DFT results

According to WC, wurtzite GaN (space group P63mc) (on the lattice of AlN) has a theoretical band gap of 2.32 eV. When unstrained GaN (P63mc) is measured, the band gap is 3.4 eV (bulk).
At the DFT (PBE) level, HfSiO4 (space group Cmmm) (-1.2% biaxial strain in the (001) plane) shows a theoretical band gap of 1.98 eV. In the lab, unstrained HfSiO4 (amorphous) shows a band gap of 6.0 eV.
According to vdW-DF-C09, ZnO (space group F-43m) has a volume of 11.8 Å³/atom. As measured, ZnO (P63mc) has a volume of 11.80 Å³/atom (diffraction).
According to PBE+rVV10L, KNaMgF4 (space group I4mm) ((001) biaxial strain, ε = -1.2%) has a theoretical smallest direct gap of 6.313 eV.
According to SCAN, In2AlAs3 (space group I-4m2) (at the lattice parameters of In2AlP3) has a theoretical band gap of 1.28 eV.
According to DFT-LDA, ordered Sn0.5Si0.5O2 (space group Cmmm) has a lowest optical phonon at the zone centre (negative if imaginary) of 98.36 cm⁻¹.
At the DFT (PBE) level, WSeTe (space group Pm) (+2% biaxial strain in (001), no Poisson relaxation) shows a density of states within about 0.4 eV of the Fermi level of 0.311 states/eV per atom.
At the PET-MAD-S 1.6 (machine-learned potential) level, CsPbBr2Cl (space group P4/mmm) (remark: without LO-TO splitting) shows a top optical phonon of 129 cm-1.
According to DFT (PBE), AlP (aluminium phosphide) (space group P6_3/mmc) has a density of 2.421 g/cm³, a mean distance to the nearest neighbour of 2.356 Å, a lattice constant a of 4.081 Å, a lattice constant c of 5.510 Å and a shortest distance from Al to another atom of 2.356 Å. As measured, AlP (cubic, F-43m) has a density of 2.4 g/cm³ (300 K).
At the PET-OMat-S (machine-learned potential) level, In6AlN5As2 (space group R3m) (remark: without LO-TO splitting) shows a top optical phonon of 530 cm-1.
According to DFT (r2SCAN), Ca2OsO4 (space group Cmce) has a net moment of 0.29 μB/atom.
According to DFT (PBEsol), O3-type sodium chromium disulfide ((0001) biaxial strain, ε = -1%) has a largest spin moment on one atom of 2.874 μB, an energy relative to the unstrained cell of 1.808 meV/atom and a mean in-plane stress, positive in tension of -1.554 GPa. In experiments on unstrained NaCrS2 (O3-type layered, rhombohedral, R-3m), the ordered moment is 3 μB (for Cr, quoted experimental value).